InAl2P2As (space group I-4m2), in the unit cell of GaAl2P2As; r2SCAN+D3(BJ); computed E_gap 1.72 eV
PtCu3 (space group Pm-3m), +3% [110] uniaxial strain; WC; computed E_gap 0.00 eV [measured: unstrained PtCu3 (ordered L1_2, Pm-3m): band gap = 0 eV (metallic, no gap)]
Ni3ZnC (space group Pm-3m), biaxially strained by -0.8% in the (001) plane; HSE; computed E_gap 0.00 eV
BaNiO3 (space group P63mc), +1.5% uniaxial strain along [11-20]; HSE; computed E_gap 3.25 eV
Ge2Si3C3 (space group P3m1), +1.5% shear strain between [11-20] and [1-100]; GGA-PBEsol; computed E_gap 0.00 eV
Mg3AlGaO6 (space group R3m); r2SCAN50+SOC; computed E_gap 8.20 eV
SrCo2Al3 (space group P6/mmm); r²SCAN; computed E_gap 0.00 eV
PbHg3TeSe3 (space group Cm), in the unit cell of CdHg3TeSe3; r2SCANh; computed E_gap 1.50 eV
Ca3WO6 (tricalcium tungstate) (space group P21/c), shear strain of +2.25% between the [100] and [010] directions; GGA-PBEsol; computed E_gap 3.20 eV [measured: unstrained Ca3WO6 (P21/c): band gap = 3.6 eV (powder, diffuse reflectance)]
ZrSe2 (zirconium diselenide) (space group P21/m), in the unit cell of ZrS2; r²SCAN; computed E_gap 0.44 eV [measured: unstrained ZrSe2 (phase not stated): band gap = 1.2 eV (single crystal, 298 K, indirect, E perpendicular to c, optical transmission)]
FeSi-type ruthenium monosilicide, +0.5% [110] uniaxial strain; HSE; computed E_gap 0.73 eV [measured: unstrained RuSi (P213): band gap = 0.31 eV (activated resistivity)]
Pd2HfGe2 (space group I4/mmm); HSE12s; computed E_gap 0.00 eV
NaPS2 (space group Cc); r2SCAN+D3(BJ); computed E_gap 1.89 eV
Li2ZnSnSe2Te2 (space group C2), in the unit cell of Li2CdSnSe2Te2; r²SCAN; computed E_gap 1.07 eV
TiIn3 (space group I4/mmm); DFT-LDA; computed E_gap 0.00 eV
K2Tl3InBr6 (space group C2), biaxially strained by +0.5% in the (001) plane; HSE; computed E_gap 3.24 eV
ZnAlB4 (space group P6/mmm), in the unit cell of MgAlB4; r²SCAN; computed E_gap 0.00 eV
TaTiCo4Al4 (space group Cmmm); HISS; computed E_gap 0.00 eV
ordered Mg0.75Zn0.25S0.25Te0.75 (space group R3m); GGA-PBEsol; computed E_gap 1.35 eV
Ti2Rh6B (space group Fm-3m); PBEsol+DMFT; computed E_gap 0.00 eV
Ti3Ru (space group P4/mmm); HSE; computed E_gap 0.00 eV
ordered Ba0.75Sr0.25HfO3 (space group Amm2); HSE12; computed E_gap 5.89 eV
GaBP2 (space group P3m1), +3% biaxial strain parallel to (0001), zero out-of-plane strain; revTPSS; computed E_gap 0.36 eV
TiIrAs (space group P-62m); GGA-PBEsol; computed E_gap 0.00 eV
InGaS2Se (space group Cmc21), -2.25% [010] uniaxial strain; evGW@r2SCAN; computed E_gap 2.72 eV
PdPtAgGa (space group I4/mmm), +2% biaxial strain in the (001) plane; HSE; computed E_gap 0.00 eV
BaSeBr (space group Immm); optPBE-vdW; computed E_gap 1.47 eV
BaZnGa (space group C2/m); HISS (remark: doubtful: it relaxed to a cell whose proportions differ from the given one's by over 8%); computed E_gap 0.00 eV
HfIrAgSn (space group I-4m2); GGA-PBEsol (remark: doubtful: the gap is so narrow that the bands may be crossed or inverted); computed E_gap 0.14 eV
Sr2CuZnO4 (space group P4/mmm), biaxially strained by +2% in the (001) plane; r2SCAN-L; computed E_gap 0.00 eV
Lu3HfPd4 (space group Cm); HSE; computed E_gap 0.00 eV
Sb4GaP4As (space group Imm2); HSE; computed E_gap 0.00 eV